Calculated properties

crystal & space group & case & theory & remark & result & experiment \\
\hline
magnesium hafnium nitride (MgHfN$_{2}$) & I4$_{1}$/amd & Au substituting for Mg (Au$_{Mg}$), on 1 of 8 sublattice sites & r2SCAN & doubtful: the moment doesn't fit the electron count, so bands are partly filled on this k-mesh & net spin moment of the cell 0.872 μB; largest spin moment on one atom 0.315 μB & - \\
wolframite-type FeVO4 & P2/c & (001) surface, 9.5 Å film & LDA & not the ground state & work function 6.48 eV & - \\
La$_{8}$As$_{3}$P$_{3}$N & R$\bar{3}$m & neutral antisite As on the P sublattice (As$_{P}$), 30-atom supercell, elemental reference states & HSE06 & doubtful: it includes the strain energy of another functional's geometry & formation energy 0.03 eV & - \\
nickel indium telluride (Ni$_{5}$InTe) & P4/mmm & neutral Ni vacancy (V$_{Ni}$) (12-fold site), 28-atom supercell, elemental reference states & r2SCAN+rVV10 & - & formation energy 0.66 eV & - \\
rubidium chromium iodide (RbCrI$_{3}$) & C2/m & - & HSE06 & - & volume 40.9 Å³/atom & RbCrI3 (C2): volume = 37.65 Å³/atom (diffraction) \\
barium silver gold arsenide (Ba$_{2}$AgAuAs$_{2}$) & P$\bar{6}$m2 & - & HSE06 & - & calculated band gap 0.00 eV & - \\
indium gold antimonide (InAu$_{5}$Sb$_{2}$) & P2$_{1}$/m & - & r2SCAN & - & volume 22.1 Å³/atom & - \\
strontium sulfide (Sr$_{4}$S$_{3}$) & R$\bar{3}$m & - & PET-MAD-S 1.6 (machine-learned potential) & without LO-TO splitting & highest zone-center phonon frequency 255 cm-1 & - \\